First-principles data

HSE predicts that Na4Al3Ge3O12Br (space group P-43n, cubic) has a calculated band gap of 5.47 eV.
HSE predicts that 2H-tungsten telluride has a calculated band gap of 1.24 eV. In experiments on WTe2 (Pmn21), the band gap is 0.07 eV (nanostructure, 1 layer, micro-focus laser ARPES at 30-40 K).
HSE predicts that GaN (space group P63cm) has a calculated band gap of 2.80 eV. Experimentally, GaN (hexagonal) has a band gap of 3.51 eV (direct, extrapolated to 0 K).
r²SCAN gives K2BaBeI4Br2 (space group Cmc21, orthorhombic) a calculated band gap of 4.74 eV.
r²SCAN predicts that MgIr2Sn2 (space group P-3m1, trigonal) has a calculated band gap of 0.00 eV.
HSE predicts that BaSc2Si2O8 (space group R-3) has a calculated band gap of 4.57 eV.
HSE gives ordered RbGa0.5Al0.5Sn2 (space group Cc, monoclinic) a calculated band gap of 0.69 eV.
r2SCAN+rVV10 gives NaGeTaO5 (space group C2/c, monoclinic) a calculated band gap of 4.06 eV.
r²SCAN gives RbBiO2 (space group C2/c, monoclinic) a calculated band gap of 2.44 eV.
HSE gives Tl2Pd2O5 (space group P42/mmc, tetragonal) a calculated band gap of 0.00 eV.
DD-r2SCANH with spin-orbit coupling gives CuAlTe2 (space group Pmc21) a calculated band gap of 1.76 eV. In experiments on CuAlTe2 (chalcopyrite, I-42d), the band gap is 2.06 eV (300 K).
HSE gives Pt2GeP2S (space group Pc) a calculated band gap of 1.43 eV.
HSE predicts that Sr2(NO3)(OH)3 (space group P-62m, hexagonal) has a calculated band gap of 4.75 eV.
HSE predicts that LuCoH3 (space group Cmcm, orthorhombic) has a calculated band gap of 0.53 eV.
GGA-PBEsol gives BeTe (space group F-43m) a calculated band gap of 1.84 eV. Experimentally, BeTe (F-43m) has a band gap of 2.8 eV.
r²SCAN gives ThMn2Fe2P12 (space group C2/m, monoclinic) a calculated band gap of 0.00 eV.
DD-r2SCANH predicts that orthorhombic perovskite scandium orthoaluminate has a calculated band gap of 7.66 eV.
HSE gives GeTa2O6 (space group C2/c, monoclinic) a calculated band gap of 3.36 eV.
optB86b-vdW gives CsNa8Br (space group R3m, rhombohedral) a calculated band gap of 0.00 eV.
r²SCAN gives Si41C39 (space group P-4, tetragonal) a calculated band gap of 1.33 eV.
HSE gives β-silver aluminum oxide a calculated band gap of 2.40 eV. Experiment gives it a band gap of 2.95 eV (powder).
DD-r2SCANH with spin-orbit coupling gives Ti2TeO6 (space group C2, monoclinic) a calculated band gap of 2.95 eV.
evGW0 predicts that TiGe3O8 (space group Immm, orthorhombic) has a calculated band gap of 4.59 eV.
r²SCAN gives ZrNb2WO4(AsO4)4 (space group P4, tetragonal) a calculated band gap of 1.71 eV.